Simulation summary

cubic Lu2MnSe4 (Fd-3m, no. 227) by r²SCAN => rigidity modulus 23 GPa, Young's modulus of elasticity 61 GPa
MnP-type RhSi by r2SCAN+rVV10 => rigidity modulus 108 GPa, Young's modulus of elasticity 278 GPa
orthorhombic Sr3SnI2 (Immm, no. 71) by r²SCAN => rigidity modulus 13 GPa, Young's modulus of elasticity 32 GPa
Ti5Ge4 (Pnma) by r²SCAN => rigidity modulus 86.3 GPa, Young's modulus of elasticity 214 GPa
Zr4CuGe (I422) by r²SCAN => rigidity modulus 42 GPa, Young's modulus of elasticity 112 GPa
orthorhombic KFeAlH6 (Imma, no. 74) by r²SCAN => rigidity modulus 47 GPa, Young's modulus of elasticity 112 GPa
PuCo2B2 (I4/mmm) by r²SCAN => rigidity modulus 95 GPa, Young's modulus of elasticity 233 GPa
orthorhombic CaRh (Cmcm, no. 63) by r²SCAN => rigidity modulus 25 GPa, Young's modulus of elasticity 68 GPa
Sb4Te3Se3 (Cm) by r2SCAN+rVV10 => rigidity modulus 20 GPa, Young's modulus of elasticity 50 GPa
tetragonal Ti2CuIn (I4/mmm, no. 139) by PBEsol => rigidity modulus 57 GPa, Young's modulus of elasticity 149 GPa
tetragonal MgGa (I41/a, no. 88) by r²SCAN => rigidity modulus 23 GPa, Young's modulus of elasticity 61 GPa
triclinic NaCaAs3O9 (P-1, no. 2) by r2SCAN+rVV10 => rigidity modulus 25 GPa, Young's modulus of elasticity 66 GPa
orthorhombic Cs3OCl (Pnma, no. 62) by r²SCAN => rigidity modulus 7 GPa, Young's modulus of elasticity 18 GPa
triclinic Pb3Ga4O12 (P-1, no. 2) by r²SCAN => rigidity modulus 33 GPa, Young's modulus of elasticity 92 GPa
orthorhombic SiTe (Cmc21, no. 36) by r2SCAN+rVV10 => rigidity modulus 19 GPa, Young's modulus of elasticity 46 GPa
rhombohedral InSn4Te5 (R-3m, no. 166) by r²SCAN => rigidity modulus 23 GPa, Young's modulus of elasticity 59 GPa
cubic ScZr3N4 (Pm-3m, no. 221) by r²SCAN => rigidity modulus 170.4 GPa, Young's modulus of elasticity 418 GPa
cubic LiMgPtGe (F-43m, no. 216) by r²SCAN => rigidity modulus 41 GPa, Young's modulus of elasticity 109 GPa
rhombohedral Mg4Pd3 (R-3, no. 148) by r²SCAN => rigidity modulus 33 GPa, Young's modulus of elasticity 87 GPa
cubic Y3RuIn (Pm-3m, no. 221) by r²SCAN => rigidity modulus 30 GPa, Young's modulus of elasticity 77 GPa
tetragonal TiTaO4 (I41md, no. 109) by r2SCAN+U => rigidity modulus 102 GPa, Young's modulus of elasticity 266 GPa
BaPt3Si (P4mm) by r²SCAN => rigidity modulus 48 GPa, Young's modulus of elasticity 128 GPa
Sc3IrO (Cmcm) by r²SCAN => rigidity modulus 55.2 GPa, Young's modulus of elasticity 145 GPa
LiSi3P3 (Pmc21) by r²SCAN => rigidity modulus 22 GPa, Young's modulus of elasticity 54 GPa
cubic FeN (F-43m, no. 216) by r²SCAN => rigidity modulus 61 GPa, Young's modulus of elasticity 163 GPa
triclinic Sr3As2O6 (P-1, no. 2) by r²SCAN => rigidity modulus 29 GPa, Young's modulus of elasticity 74 GPa
cubic CdSe (F-43m, no. 216) by r2SCAN+rVV10 => rigidity modulus 14 GPa, Young's modulus of elasticity 40 GPa; vs experiment: CdSe (F-43m): Young's modulus 53 GPa (film, on GaSb (211)B substrate, nanoindentation); CdSe (P63mc): shear modulus 15.29 GPa (polycrystal, 295 K, from pulse-echo speeds of sound)
rhombohedral In3CrO6 (R-3, no. 148) by r²SCAN => rigidity modulus 72 GPa, Young's modulus of elasticity 190 GPa
tetragonal Sr3Ni2Cu4P6 (I4/mmm, no. 139) by r²SCAN => rigidity modulus 43 GPa, Young's modulus of elasticity 109 GPa
Ti3GeN2 (P63/mmc) by PBEsol => rigidity modulus 126.8 GPa, Young's modulus of elasticity 317 GPa
cubic TlUO3 (Pm-3m, no. 221) by r²SCAN => rigidity modulus 64 GPa, Young's modulus of elasticity 169 GPa
Lu4CoGe8 (Pmm2) by r²SCAN => rigidity modulus 56 GPa, Young's modulus of elasticity 138 GPa